Calculated properties

According to MACE-MPA-0 (machine-learned potential), KCd2Zn2As3 [R-3m] (remark: without LO-TO splitting) has a maximum zone-center phonon frequency (no LO-TO splitting) of 203 cm⁻¹.
At the PET-OMat-S (machine-learned potential) level, CdCuZn2Se4 [I-42m] (remark: without LO-TO splitting) shows a maximum zone-center phonon frequency (no LO-TO splitting) of 205 cm⁻¹.
According to PBEsol, Zn3Se2Te [I-4m2] (remark: without LO-TO splitting) has a maximum zone-center phonon frequency (no LO-TO splitting) of 218 cm⁻¹.
At the PET-MAD-S 1.6 (machine-learned potential) level, PbSn2HgSe4 [Cmmm] (remark: without LO-TO splitting) shows a maximum zone-center phonon frequency (no LO-TO splitting) of 146 cm⁻¹.
At the EAM (force field) level, Ti3Mo5 [Imm2] (remark: without LO-TO splitting) shows a maximum zone-center phonon frequency (no LO-TO splitting) of 315 cm⁻¹.
At the PET-OMat-S (machine-learned potential) level, V2Co3Ni3 [Pmmm] (remark: without LO-TO splitting) shows a maximum zone-center phonon frequency (no LO-TO splitting) of 274 cm⁻¹.
According to PET-OMAD-S (machine-learned potential), Al5PAs3Sb [Imm2] (remark: without LO-TO splitting) has a maximum zone-center phonon frequency (no LO-TO splitting) of 407 cm⁻¹.
At the MEAM (force field) level, Fe9Co2Mn [P4/mmm] (remark: without LO-TO splitting) shows a maximum zone-center phonon frequency (no LO-TO splitting) of 287 cm⁻¹.
At the PET-OMAD-S+D3(BJ) (machine-learned potential) level, C6H6BrN [P21/m] (remark: without LO-TO splitting) shows a maximum zone-center phonon frequency (no LO-TO splitting) of 3113 cm⁻¹.
Experimentally, CO2 (alpha-CO2 (cubic), Pa-3) has a highest zone-centre phonon of 2344 cm⁻¹ (film, 65 K, infrared transmission spectroscopy). According to rVV10, CO2 [P42/mnm] (P = 0.5 GPa) (remark: without LO-TO splitting) has a maximum zone-center phonon frequency (no LO-TO splitting) of 2276 cm⁻¹.
At the r2SCAN level, NiNb [Pm-3m] (remark: without LO-TO splitting) shows a maximum zone-center phonon frequency (no LO-TO splitting) of 127 cm⁻¹.
According to SevenNet-l3i5+D3(BJ) (machine-learned potential), NaMgScI6 [P312] (remark: without LO-TO splitting) has a maximum zone-center phonon frequency (no LO-TO splitting) of 225 cm⁻¹.
At the rVV10 level, C4H10N2S4 [P21/c] (remark: without LO-TO splitting) shows a maximum zone-center phonon frequency (no LO-TO splitting) of 3276 cm⁻¹.
According to r2SCAN+D3(BJ), C6Al2Cl10N2S4 [P-1] (remark: without LO-TO splitting) has a maximum zone-center phonon frequency (no LO-TO splitting) of 1536 cm⁻¹.
At the HSE06 level, CaPdPtGe2 [I-4m2] (remark: without LO-TO splitting) shows a maximum zone-center phonon frequency (no LO-TO splitting) of 242 cm⁻¹.
At the PET-OMat-S (machine-learned potential) level, Au3BiSe4 [I-42m] (remark: without LO-TO splitting) shows a maximum zone-center phonon frequency (no LO-TO splitting) of 161 cm⁻¹.